Computed values

HSE06 predicts that Ga4PAs3 [P-4m2] has a theoretical electronic band gap of 1.50 eV. In the lab, Ga4PAs3 (alloy, F-43m) shows a band gap of 1.72 eV (film, photoluminescence).

WC predicts that layered LiTiO2 [R-3m] has a DOS(E<sub>F</sub>) of 0.376 states/eV per atom and an average Fermi velocity of 4.532 10⁵ m/s.

PBE+D3(BJ) gives gallium telluride [#186] a G<sub>Hill</sub> of 17.42 GPa, a polycrystalline Young's modulus (Hill) of 42.96 GPa, an elastic tensor component C<sub>11</sub> of 72.84 GPa, an elastic tensor component C<sub>12</sub> of 19.53 GPa, an elastic tensor component C<sub>13</sub> of 10.34 GPa and an elastic tensor component C<sub>33</sub> of 34.22 GPa.

WC predicts that silver [#225] has a bulk modulus B<sub>0</sub> of 121 GPa. When it is measured, the bulk modulus is 103.6 GPa.

vdW-DF predicts that NaHTa<sub>2</sub>O<sub>6</sub> [#146] (remark: doubtful: it includes the strain energy of another functional's geometry) has a ΔE<sub>f</sub> of -2.42 eV per atom.

PET-OMat-S (machine-learned potential) gives CoGe [P63/mmc] a ΔE<sub>f</sub> of -0.17 eV per atom.

r²SCAN gives PbRbI<sub>2</sub>Br [#123] (at 1.5 GPa) a D<sub>calc</sub> of 4.697 g/cm^3, an avg. NN distance r<sub>NN</sub> of 3.238 Å and a closest interatomic contact involving lead of 2.878 Å.

MACE-MPA-0 (machine-learned potential) gives GaInAu<sub>2</sub>O<sub>4</sub> [#12] a cell volume per atom of 14.0 Å³ per atom.

PBEsol gives PdCo<sub>3</sub>B<sub>2</sub> [#42] (magnetic ordering: ferromagnetic) a ΔE<sub>f</sub> of -0.12 eV per atom.

MACE-MPA-0 (machine-learned potential) gives Al<sub>12</sub>Nb [#204] (remark: without LO-TO splitting) a highest-frequency Γ mode without LO–TO splitting of 308 cm^-1.

PET-OMat-S (machine-learned potential) predicts that Ge<sub>2</sub>ZrHfO<sub>6</sub> [#25] has a cell volume per atom of 14.2 Å³ per atom.

r2SCAN+rVV10 predicts that As2Te3 [C2/m] (+1.6% uniaxial strain along [100]) (remark: doubtful) has an average electron effective mass of 0.12 m_0. Experiment gives unstrained As2Te3 (C2/m) an electron mass of 0.36 m_e (300 K).

MACE-MPA-0 (machine-learned potential) predicts that CoPt<sub>5</sub>Si<sub>2</sub>Ge [#6] (ε<sub>biax</sub> = +2% in the (001) plane) has a cell volume per atom of 14.8 Å³ per atom.

PBEsol gives TaLi<sub>2</sub>Se<sub>2</sub> [#115] a lowest zone-center optical phonon frequency (negative if imaginary) of 67.62 cm^-1.

EAM (force field) predicts that Ni<sub>3</sub>Co<sub>3</sub>Fe<sub>2</sub> [#69] (ε_[010] = -4.5%, uniaxial) has a cell volume per atom of 11.1 Å³ per atom.

PBE+D3(BJ) gives VSSe [#156] a ΔE<sub>f</sub> of -0.83 eV per atom.

LDA gives SnSi5Ge6 [Pm] (+1.6% uniaxial strain along [100], other dimensions held) (remark: doubtful: the gap is so narrow that the bands may be inverted) a direction-averaged hole mass m<sub>h</sub> (harmonic mean) of 0.112 m_0.

LDA gives TiHf<sub>3</sub>S<sub>4</sub>Se<sub>4</sub> [#156] (remark: doubtful: the gap is so narrow that the bands may be crossed or inverted) a theoretical electronic band gap of 0.05 eV.

PBEsol gives AlNb<sub>3</sub>C<sub>2</sub> [#194] a cell volume per atom of 13.2 Å³ per atom.

r²SCAN gives Sn<sub>2</sub>InCu<sub>3</sub>Ag<sub>2</sub> [#6] (under +4.5% shear between [001] and [010]) an electronic density of states near the Fermi level (within about 0.2 eV) of 0.318 states/eV per atom, a strain energy per atom of 3.152 meV per atom and a tangential stress of 1.197 GPa.

LDA predicts that Ge<sub>2</sub>InSbTe<sub>5</sub> [#156] (uniaxially strained by +1% along [11-20], zero transverse strain) has an electronic density of states near the Fermi level (within about 0.2 eV) of 0.320 states/eV per atom.

SevenNet-0+D3(BJ) (machine-learned potential) gives AlGaInN<sub>3</sub> [#9] a lowest zone-center optical phonon frequency (negative if imaginary) of 119.4 cm^-1.

PBEsol gives InGa2Al3N6 [P3m1] (+3.38% shear strain between [1-100] and [0001]) an avg. NN distance r<sub>NN</sub> of 1.925 Å, a minimum first-shell distance around Ga of 1.927 Å and a largest Ga–ligand distance in the first coordination shell of 1.961 Å.

PBEsol predicts that In<sub>4</sub>PSb<sub>3</sub> [#156] (ε<sub>biax</sub> = -1.6% in the (0001) plane) has a cell volume per atom of 31.5 Å³ per atom.

vdW-DF2 predicts that Al3P2As [I-4m2] has a cell volume per atom of 23.1 Å³ per atom.

LDA predicts that Al<sub>3</sub>CuNiCo [#38] has an electronic density of states near the Fermi level (within about 0.2 eV) of 0.430 states/eV per atom.

RPBE predicts that PbZnTa<sub>2</sub> [#47] (remark: doubtful) has an average Fermi velocity of 4.226 10⁵ m/s.

HSE06@PBE predicts that SnGeSe4 [I-4] (+1.5% biaxial strain in the (001) plane) has a theoretical electronic band gap of 2.21 eV.

PET-OMAD-S (machine-learned potential) predicts that Au3Cu [Pm-3m] (+2% uniaxial strain along [001]) has a cell volume per atom of 15.7 Å³ per atom. Experiment gives unstrained Au3Cu (Pm-3m) a volume of 15.58 Å³/atom (diffraction).

PBE gives Sn<sub>2</sub>Ag<sub>3</sub>Pd<sub>3</sub> [#25] (ε<sub>biax</sub> = +3% in the (001) plane, all other strains zero) an electronic density of states near the Fermi level (within about 0.2 eV) of 0.416 states/eV per atom and a ⟨σ<sub>∥</sub>⟩ (tension positive) of 5.891 GPa.

PBE predicts that Pb<sub>2</sub>Pt<sub>3</sub>TeS [#160] (ε_[0001] = -0.5%, uniaxial) has a strain energy per atom of 0.045 meV per atom and a σ (uniaxial, tension positive) of -0.236 GPa.

rSCAN gives an ultrathin sheet of Bi<sub>2</sub>Se<sub>2</sub>Te a direction-averaged hole mass m<sub>h</sub> (harmonic mean) of 0.741 m_0.